Task: estimate the SCAN+rVV10 result for YInAl2N4 (yttrium indium aluminum nitride) (C2/m).
Answer: volume per atom 10.8 Å³/atom

Q: What does PBEsol+U give for Au2TiF6 (P-31m)?
A: The volume per atom is 13.7 Å³/atom.

Q: What does PBE0-1/3 give for MgCd3TeSe3 (R3m)?
A: The computed Eg (direct) is 2.954 eV.

Q: What does HSE give for zinc-blende cobalt mononitride ((110) biaxial strain, ε = +1%)?
A: The computed band gap is 0.00 eV.

Q: What does GGA-PBEsol give for intermetallic CoAg (R-3m) (pressurized to 2 GPa)?
A: The a is 2.661 Å, the unit-cell parameter c is 13.25 Å, the ρ_calc is 10.23 g/cc, the average nearest-neighbor distance is 2.661 Å, the minimum first-shell distance around Co is 2.661 Å and the first-shell Co bond distance (max.) is 2.690 Å.

Q: What does r²SCAN give for Sc3P2Bi (P63/mmc) ([0001] axis strained uniaxially by -3%)?
A: The energy relative to the unstrained structure is 6.465 meV per atom and the uniaxial stress (tension positive) is -3.043 GPa.

Q: What does MACE-MPA-0 (machine-learned potential) give for intermetallic FePdNi (P-6m2) (remark: without LO-TO splitting)?
A: The ω_max(Γ) is 240 cm⁻¹.

Q: What does r²SCAN give for intermetallic Ta2Ni3 (P4/nmm)?
A: The a is 3.145 Å, the unit-cell parameter c is 13.62 Å, the ρ_calc is 13.26 g/cc, the average nearest-neighbor distance is 2.578 Å, the minimum first-shell distance around Ni is 2.575 Å and the first-shell Ni bond distance (max.) is 2.628 Å.

Task: estimate the r²SCAN result for eta-AuSn4 (Ccce).
Answer: first-shell Au bond distance (max.) 2.903 Å

Q: What does r²SCAN give for CdHgZn2Te4 (cadmium mercury zinc telluride) (Cm) ((001) biaxial strain, ε = -1%)?
A: The volume per atom is 31.6 Å³/atom.

Task: estimate the r²SCAN result for nickel(II) oxide (NiO) (R3m).
Answer: volume per atom 11.0 Å³/atom
When NiO (Fm-3m) is measured, the volume is 9.11 Å³/atom (diffraction).

Task: estimate the HSE result for Ir2PtCu (P4/mmm).
Answer: ΔEf 0.22 eV atom⁻¹

Q: What does HSE give for PbZnSeTe (Cc) (on the lattice of CdZnSeTe)?
A: The computed band gap is 0.93 eV.

Task: estimate the SevenNet-0+D3(BJ) (machine-learned potential) result for HfPtO4 (hafnium platinum oxide) (Cmmm) (Cmmm symmetry prior to relaxation).
Answer: isotropic shear modulus μ (Hill approximation) 67.21 GPa, aggregate Young's modulus Y (VRH) 182.5 GPa, E − E(I41md) 9.71 meV per atom, isotropic Poisson ratio (VRH) 0.358, isotropic aggregate VP 5.474 km s⁻¹ and shear sound speed (polycrystalline) 2.575 km s⁻¹

Q: What does r²SCAN give for intermetallic HfPd6Al (Amm2)?
A: The a is 7.827 Å, the b-axis length is 5.573 Å, the unit-cell parameter c is 16.70 Å, the ρ_calc is 11.54 g/cc and the average nearest-neighbor distance is 2.738 Å.

Task: estimate the PBEsol+SOC result for U2CoS5 (uranium cobalt sulfide) (C2/c) ((001) biaxial strain, ε = +4.5%).
Answer: magnetization M 0.51 Bohr magnetons per atom

Task: estimate the DFT-LDA result for intermetallic ScHfIrCo (F-43m) ((110) biaxial strain, ε = +1%).
Answer: volume per atom 15.6 Å³/atom

Q: What does revTPSS give for PbBi2Te2Se2 (P2/m) ([100] axis strained uniaxially by +1.5%)?
A: The hole conductivity effective mass (directional harmonic mean) is 0.232 m₀.

Q: What does r2SCAN+D3(BJ) give for rhombohedral sulfur ((11-20) biaxial strain, ε = -2.25%)?
A: The median photon energy hν for optical transitions is 5.870 eV, the energy relative to the unstrained structure is 2.619 meV per atom and the mean in-plane stress (negative in compression) is -0.754 GPa.

Q: What does EAM (force field) give for intermetallic Ni2Co5Cu (Cmmm)?
A: The isotropic shear modulus μ (Hill approximation) is 68.17 GPa, the aggregate Young's modulus Y (VRH) is 180.8 GPa, the isotropic Poisson ratio (VRH) is 0.326, the isotropic aggregate VP is 5.466 km s⁻¹, the shear sound speed (polycrystalline) is 2.777 km s⁻¹ and the Debye temperature from elastic wave velocities is 414.5 K.

Q: What does SevenNet-l3i5 (machine-learned potential) give for La2PdAuO6 (lanthanum palladium gold oxide) (R-3)?
A: The volume per atom is 14.0 Å³/atom.

Task: estimate the r²SCAN result for PdNi5 (C2/m) (no spin).
Answer: D(E) averaged from about 0.4 eV below to about 0.4 eV above EF 2.197 states/eV per atom

Q: What does HISS give for intermetallic Ta3Fe (Pm-3n)?
A: The computed band gap is 0.00 eV.

Task: estimate the MACE-MPA-0 (machine-learned potential) result for Ti4Ag3Au5 (I4mm) (remark: doubtful: it relaxed to a cell whose proportions differ from the given one's by over 8%).
Answer: ΔEf -0.21 eV atom⁻¹

Task: estimate the PET-MAD-S 1.6 (machine-learned potential) result for Au2AgIn2Sn (R3m) (-1.2% biaxial strain in the (0001) plane).
Answer: energy relative to the unstrained structure 1.710 meV per atom and mean in-plane stress (negative in compression) -0.993 GPa

Q: What does r2SCAN+rVV10 give for intermetallic YRhZn4 (F-43m)?
A: The average electron effective mass is 0.75 m₀.

Q: What does CHGNet 0.3.0 (machine-learned potential) give for Ca3Cr2O7 (I4/mmm) (remark: not the ground state)?
A: The volume per atom is 11.8 Å³/atom.

Q: What does PET-OMat-S (machine-learned potential) give for CuAu-ordered Ga2PAs (P-4m2) (-2% biaxial strain in the (001) plane)?
A: The energy relative to the unstrained structure is 6.601 meV per atom and the mean in-plane stress (negative in compression) is -2.469 GPa.

Task: estimate the HSE12s result for intermetallic Rh4CuAl3 (Pmmm) (pressurized to 1.5 GPa).
Answer: computed band gap 0.00 eV

Task: estimate the r2SCAN+D3(BJ) result for C3H5P3O8 (Cmc21).
Answer: ΔEf -1.18 eV atom⁻¹

Task: estimate the r²SCAN result for Ti3NbAl8 (Cm).
Answer: volume per atom 15.8 Å³/atom

Q: What does GGA-PBEsol give for intermetallic La2Au2CuPt3 (Cm)?
A: The D(E) averaged from about 0.2 eV below to about 0.2 eV above EF is 0.359 states/eV per atom.